formula; space group; system; functional; remark; result; experiment
MgIn9Ga2; P4/mmm, #123; -; HSE; -; DOS near E_F (about ±0.4 eV) 0.394 states/eV per atom; -
Pt2Ni12Si7; P-6, #174; -; GGA-PBEsol; -; DOS near E_F (about ±0.4 eV) 0.450 states/eV per atom; -
A15 V3Pd; Pm-3n, #223; Si_Pd defect, 12.5% Si; r2SCAN+SOC; -; DOS near E_F (about ±0.4 eV) 1.086 states/eV per atom; -
2H-TaSe2; -; Sb_Se defect, 1 in 16; HSE06+D3(BJ); doubtful: the cells may differ in a second way, such as a distortion that only some of them made, so their differences needn't come from the stated change; DOS near E_F (about ±0.4 eV) 0.476 states/eV per atom; -
TiPdAl; P63/mmc, #194; Ti_Pd^{0} defect, 36-atom cell; N12; -; DOS near E_F (about ±0.4 eV) 0.741 states/eV per atom; -
LiMgRh2Zn2; P1, #1; -; r2SCAN+SOC; -; DOS near E_F (about ±0.4 eV) 0.368 states/eV per atom; -
LaHfNbN3; P21/m; -; r2SCAN+SOC; -; DOS near E_F (about ±0.4 eV) 0.314 states/eV per atom; -
MgPd3Au12; P4/mmm; neutral N interstitial, 32-atom cell; GGA-PBEsol; -; DOS near E_F (about ±0.4 eV) 0.330 states/eV per atom; -
MnAuZn6; P4/mmm, #123; -; SOGGA; -; "DOS near E_F (about ±0.4 eV) 0.336 states/eV per atom; largest single-site spin moment (m_max) 3.143 Bohr magnetons"; -
Co2B; I4/mcm; -; HSE; -; "DOS near E_F (about ±0.4 eV) 0.247 states/eV per atom; degree of spin polarisation around E_F -20.86 %; largest single-site spin moment (m_max) 1.665 Bohr magnetons"; ordered moment = 0.81 μB (single crystal, for Co, magnetometry)
La2Pd4GaAl3; C222, #21; V_Pd^{0} defect (site 1 of 3), 30-atom cell; GGA-PBEsol; -; DOS near E_F (about ±0.4 eV) 0.614 states/eV per atom; -
O3-NaTiS2; R-3m; neutral Na interstitial, 28-atom cell; HISS; -; DOS near E_F (about ±0.4 eV) 0.132 states/eV per atom; -
MgLaSn; P63/mmc; neutral Mg-on-Sn antisite, 36-atom cell; LDA; -; DOS near E_F (about ±0.4 eV) 0.533 states/eV per atom; -
Nb2In; I4/mmm, #139; Ta_Nb defect, 1 in 18; r2SCAN+rVV10; -; DOS near E_F (about ±0.4 eV) 0.796 states/eV per atom; -
Rh2AuIn; P4/mmm, #123; -; TASK; -; DOS near E_F (about ±0.4 eV) 0.800 states/eV per atom; -
Zr2Ni2Au; P4/mbm, #127; -; HSE; -; DOS near E_F (about ±0.4 eV) 0.457 states/eV per atom; -
Mo2Sb3; C2/m; -; GGA-PBEsol; -; DOS near E_F (about ±0.4 eV) 0.487 states/eV per atom; -
Ru2Co5Cu5; P3m1, #156; Ni_Cu defect (site 3 of 5), 20% Ni; BLYP; -; "DOS near E_F (about ±0.4 eV) 1.010 states/eV per atom; degree of spin polarisation around E_F -17.67 %; cell spin magnetic moment 6.5 Bohr magnetons; largest single-site spin moment (m_max) 1.587 Bohr magnetons"; -
Pt2NiCu5; Pmmm, #47; V_Cu^{0} defect (site 3 of 4), 32-atom cell; r2SCAN+SOC; -; DOS near E_F (about ±0.4 eV) 0.846 states/eV per atom; -
InAlBSb3; Imm2; -; GGA-PBEsol; -; DOS near E_F (about ±0.4 eV) 0.124 states/eV per atom; -
ScAl2Si; I-4m2, #119; Pb_Si defect, 11.1% Pb; GGA-PBEsol; -; DOS near E_F (about ±0.4 eV) 0.363 states/eV per atom; -
Ca2Cu4Zn3Al; P-4m2, #115; Pb_Al defect, 1 in 4; r2SCAN+rVV10; -; DOS near E_F (about ±0.4 eV) 0.429 states/eV per atom; -
Mg7Sc7PSe13; R3, #146; -; HSE; -; DOS near E_F (about ±0.4 eV) 0.424 states/eV per atom; -
Hf2VS4Te2; -; freestanding sheet; r2SCAN+D3(BJ); -; "DOS near E_F (about ±0.4 eV) 0.284 states/eV per atom; degree of spin polarisation around E_F 65.94 %; largest single-site spin moment (m_max) 1.603 Bohr magnetons"; -
Hf2PdAl3; P63/mmc, #194; V_Hf^{0} defect, 36-atom cell; GGA-PBEsol; -; DOS near E_F (about ±0.4 eV) 0.737 states/eV per atom; -
L12 VPt3; -; Mn_Pt defect, 1 in 24; r²SCAN; doubtful: the run may have ended in a false, metastable or unconverged electronic or spin state; "DOS near E_F (about ±0.4 eV) 0.817 states/eV per atom; degree of spin polarisation around E_F 60.98 %; cell spin magnetic moment 17.17 Bohr magnetons; largest single-site spin moment (m_max) 4.076 Bohr magnetons"; -
Pt8In2P; Cmmm, #65; -; HISS; -; DOS near E_F (about ±0.4 eV) 0.351 states/eV per atom; -
La4AsPSe2; C2, #5; -; optPBE-vdW; -; DOS near E_F (about ±0.4 eV) 0.455 states/eV per atom; -
CrPd6Zn; Pmmm, #47; Pt_Pd defect (next to 2 Cr, 8 Pd and 2 Zn), 1 in 24; HSE; -; "DOS near E_F (about ±0.4 eV) 0.541 states/eV per atom; degree of spin polarisation around E_F -27.61 %; cell spin magnetic moment 3.357 Bohr magnetons; largest single-site spin moment (m_max) 3.659 Bohr magnetons"; -
NiPd7B4; Cm; -; GGA-PBEsol; -; DOS near E_F (about ±0.4 eV) 0.284 states/eV per atom; -
kotulskite (PdTe); P63/mmc; I substituting for Te, 1 in 16; LDA; -; DOS near E_F (about ±0.4 eV) 0.531 states/eV per atom; -
Ti2Ru2NiAl; P3m1, #156; -; SCAN+rVV10; -; DOS near E_F (about ±0.4 eV) 0.720 states/eV per atom; -